DFT results

KCdCl3 (potassium cadmium trichloride) (space group R-3)
functional: G0W0 from r²SCAN
calculated smallest vertical QP gap minus fundamental QP gap (G₀W₀ without e–h interaction): 0.06 eV

CrV2I6 (space group C2/m)
functional: r²SCAN+U+rVV10
enthalpy of formation: -0.7 eV atom⁻¹

ZnGa2GeN4 (space group I-42m)
functional: r²SCANh
average volume per atom: 11 Å³ per atom

K2AlF5·H2O (space group Cmcm)
functional: r2SCAN
average volume per atom: 12 Å³ per atom
experimental value: volume 12.71 Å³/atom (diffraction)

AlB2-type gadolinium disilicide
functional: r2SCAN
G-modulus: 39 GPa
E-modulus: 102 GPa

AcP (actinium phosphide) (space group Fm-3m)
functional: PBE
enthalpy of formation: -1.5 eV atom⁻¹

La3GaBr3 (space group Pm-3m)
functional: PBE
magnetic moment per atom: 0.0 μ_B/atom

Sm3PbN (space group Pm-3m)
functional: r2SCAN
remark: 4f levels left out
calculated band gap: 0.0 eV

LaSn3 (lanthanum tristannide) (space group P6_3/mmc)
functional: PBE
enthalpy of formation: -0.5 eV atom⁻¹
experimental value: LaSn3 (Pm-3m): formation enthalpy -242.8 kJ/mol (powder, direct calorimetry)

EuRh5H2 (space group Cmmm)
functional: r2SCAN
magnetic moment per atom: 0.7 μ_B/atom

VAl (space group Cmmm), no spin
functional: r2SCAN
average volume per atom: 14 Å³ per atom

tetragonal europium orthoniobate
functional: r2SCAN
average volume per atom: 13 Å³ per atom